When Li2PbMnBr6 [R3] is calculated with r²SCAN+U+rVV10, the effective mass of electrons is 2.10 m_e.

We ran hybrid DFT (HSE06) on K3NaOs2O8 [P-3m1] and found that its calculated min. direct gap is 2.50 eV.

When LaMnNiP2 [I-4m2] is calculated with DFT (r2SCAN), the reflectance at 450 nm is 43 %, the reflectance at 550 nm is 48 %, the reflectance at 633 nm is 47 % and the reflectance at 650 nm is 47 %.

We ran DFT (r2SCAN) on RbCu2VS4 [Ama2] and found that its energy offset between the first and second valence bands is 0.01 eV.

When KGaH2 [Cmcm] is calculated with r²SCAN + spin-orbit coupling, the valence-band spin splitting is 0.00 meV, the spin-splitting parameter α of the valence band is 0.00 eV Å, the SOC-induced conduction-band spin splitting is 0.00 meV and the conduction-band spin-splitting coefficient α is 0.00 eV Å.

We ran r²SCAN+U on Ba2Co(BO3)2 [C2/m] and found that its stiffness matrix element C11 is 168 GPa, its stiffness matrix element C12 is 119 GPa, its stiffness matrix element C13 is 29.8 GPa, its stiffness matrix element C22 is 253 GPa, its stiffness matrix element C23 is 64.4 GPa and its stiffness matrix element C33 is 103 GPa.

When La4SbAs2S [Imma] is calculated with r²SCAN+rVV10, the CIELAB lightness L* is 63, the redness (a*) is 1, the b* value is -1 and the colour coordinate C* (CIELAB) is 1.

When C12H18N4O6U [P-1] is calculated with r²SCAN+rVV10, the mean atomic volume is 9 Å³/atom. When it is measured, the volume is 9.92 Å³/atom (173 K, diffraction).

We ran DFT (r2SCAN) on SrNi6Si4 [P-6m2] and found that its density of states at the Fermi energy is 0.45 per eV per atom.

We ran DFT (r2SCAN) on TiGa2 [Cmmm] and found that its absorption cross section per unit volume of a small sphere in water from 400 to 700 nm is 12 μm²/μm³ and its absorption cross section per unit volume of a small sphere in water from 700 to 1350 nm is 4.9 μm²/μm³.

When Zr3Nb2Sn3 [P6_3/mcm] is calculated with DFT (r2SCAN), the average partial charge on zirconium by Bader partitioning is 1.12 e, the average partial charge on niobium by Bader partitioning is 0.50 e and the average partial charge on tin by Bader partitioning is -1.45 e.

When Li3Sr2MoO6 [C2/m] is calculated with r²SCAN+U, the formation enthalpy is -2.4 eV/atom.